Crystal  Space group  lab value  Method  Result
LaYMo2N6 (lanthanum yttrium molybdenum nitride)  Pm, no. 6  -  PET-OMAD-S (machine-learned potential)  maximum zone-centre phonon frequency ω_max of the modelled cell 908.9 cm-1
CuGaC4PN3  R3m, no. 160  -  r2SCAN  maximum zone-centre phonon frequency ω_max of the modelled cell 2284 cm-1
Sr2HfZr2O8 (strontium hafnium zirconium oxide)  C2/m, no. 12  -  HSE06  maximum zone-centre phonon frequency ω_max of the modelled cell 663.8 cm-1; mixing energy relative to Sr2Hf3O8 and Sr2Zr3O8 in the C2/m structure -1.903 meV/atom
Li2MgBr2Cl2  Cmmm, no. 65  -  r²SCAN+D3(BJ)-ATM  maximum zone-centre phonon frequency ω_max of the modelled cell 358.9 cm-1
matlockite-type bismuth(III) oxybromide  -  -  HSE06+D3(BJ)  maximum zone-centre phonon frequency ω_max of the modelled cell 500.2 cm-1
ordered CdTe0.5S0.5  P-4m2, no. 115  -  r2SCAN  maximum zone-centre phonon frequency ω_max of the modelled cell 249.9 cm-1; mixing energy relative to CdTe and CdS in the F-43m structure 39.44 meV/atom
Sc7InO12 (scandium indium oxide)  Pm, no. 6  -  PBEsol  maximum zone-centre phonon frequency ω_max of the modelled cell 661.6 cm-1
Si6C3Sn2Ge  Fmm2, no. 42  -  r2SCAN  maximum zone-centre phonon frequency ω_max of the modelled cell 701.6 cm-1; mixing energy relative to Si2CSn and Si2CGe in the Fmm2 structure 1.067 meV/atom
CsLiSnBr4Cl2  C2, no. 5  -  r2SCAN  maximum zone-centre phonon frequency ω_max of the modelled cell 293.1 cm-1; mixing energy relative to CsLiSnCl6 and CsLiSnBr6 in the P312 structure -0.766 meV/atom
CaO2  C2/c  -  r2SCAN  maximum zone-centre phonon frequency ω_max of the modelled cell 892.4 cm-1
ordered In0.75Al0.25As  Pmm2, no. 25  -  HSE06  maximum zone-centre phonon frequency ω_max of the modelled cell 347.3 cm-1
B2 AlRu  Pm-3m  Poisson's ratio 0.28 (polycrystal, experimental column of Table 8)  LDA  maximum zone-centre phonon frequency ω_max of the modelled cell 349.1 cm-1; Poisson's ratio (Voigt–Reuss–Hill average) 0.281; longitudinal sound velocity vl (polycrystalline) 6.900 km s⁻¹; polycrystalline shear wave velocity 3.809 km s⁻¹; ΘD (elastic) 538.2 K
InAuZrCl6 (indium gold zirconium chloride)  P3m1, no. 156  -  PBEsol  maximum zone-centre phonon frequency ω_max of the modelled cell 345.7 cm-1
BaRhSi3 (barium rhodium silicide)  Fmm2, no. 42  -  MACE-MPA-0 (machine-learned potential)  maximum zone-centre phonon frequency ω_max of the modelled cell 325.0 cm-1
MoW2RuCN  Imm2, no. 44  -  PET-OMat-S (machine-learned potential)  maximum zone-centre phonon frequency ω_max of the modelled cell 714.8 cm-1; mixing energy relative to Mo3RuCN and W3RuCN in the Imm2 structure 6.047 meV/atom
rutile hafnium(IV) oxide  -  -  PBEsol  maximum zone-centre phonon frequency ω_max of the modelled cell 798.7 cm-1
La2Ti2GeO9  C2/m  -  MACE-MPA-0 (machine-learned potential)  maximum zone-centre phonon frequency ω_max of the modelled cell 818.3 cm-1
MgGeZn2SO3  Pmm2, no. 25  -  LDA  maximum zone-centre phonon frequency ω_max of the modelled cell 657.1 cm-1
NbVFe2Sb2 (niobium vanadium iron antimonide)  P-4m2, no. 115  -  PBEsol  maximum zone-centre phonon frequency ω_max of the modelled cell 344.2 cm-1; mixing energy relative to NbFeSb and VFeSb in the F-43m structure 14.34 meV/atom
SrInO3 (strontium indium oxide)  Pm-3m, no. 221  -  MACE-MPA-0 (machine-learned potential)  maximum zone-centre phonon frequency ω_max of the modelled cell 675.8 cm-1
Ag2Ge (silver germanide)  P-1, no. 2  -  SevenNet-l3i5 (machine-learned potential)  maximum zone-centre phonon frequency ω_max of the modelled cell 129.0 cm-1
Ca2RuH6  Fm-3m  -  LDA  maximum zone-centre phonon frequency ω_max of the modelled cell 1843 cm-1
Pb3GeO8  R-3, no. 148  -  r2SCAN  maximum zone-centre phonon frequency ω_max of the modelled cell 649.0 cm-1
SnO2  P3221  -  PBEsol  maximum zone-centre phonon frequency ω_max of the modelled cell 760.3 cm-1
ZnIn3PTe3Se  P1, no. 1  -  PBEsol  maximum zone-centre phonon frequency ω_max of the modelled cell 319.6 cm-1; mixing energy relative to ZnIn3PTe4 and ZnIn3PSe4 in the P1 structure 3.957 meV/atom
Ba2Sr2Ti2Se5S3  P1, no. 1  -  HSE06  maximum zone-centre phonon frequency ω_max of the modelled cell 463.3 cm-1; mixing energy relative to BaSrTiS4 and BaSrTiSe4 in the P21/m structure -0.405 meV/atom
Cu3AsSe4  P-43m  Cu3AsSe4 (I-42m): longitudinal speed of sound 3.5 km/s (298 K, ultrasound), transverse speed of sound 2.1 km/s (298 K, ultrasound); Cu3AsSe4 (sphalerite, F-43m): Debye temperature 169 K  PBEsol  maximum zone-centre phonon frequency ω_max of the modelled cell 218.1 cm-1; Poisson's ratio (Voigt–Reuss–Hill average) 0.370; longitudinal sound velocity vl (polycrystalline) 4.189 km s⁻¹; polycrystalline shear wave velocity 1.903 km s⁻¹; ΘD (elastic) 231.5 K
WIrNiSi3 (tungsten iridium nickel silicide)  Pmm2, no. 25  -  PET-OMat-S (machine-learned potential)  maximum zone-centre phonon frequency ω_max of the modelled cell 364.6 cm-1
wurtzite gallium monoarsenide  P63mc, no. 186  -  PBEsol  maximum zone-centre phonon frequency ω_max of the modelled cell 263.9 cm-1
Zr-Ta compound ZrTa5  P2/m, no. 10  -  SevenNet-l3i5 (machine-learned potential)  maximum zone-centre phonon frequency ω_max of the modelled cell 187.5 cm-1
GeO2 (germanium(IV) oxide)  Fddd, no. 70  -  r2SCAN  maximum zone-centre phonon frequency ω_max of the modelled cell 831.4 cm-1
B4Se4ClF3  Amm2, no. 38  -  HSE06+D3  maximum zone-centre phonon frequency ω_max of the modelled cell 1366 cm-1; mixing energy relative to BSeF and BSeCl in the Amm2 structure 1.326 meV/atom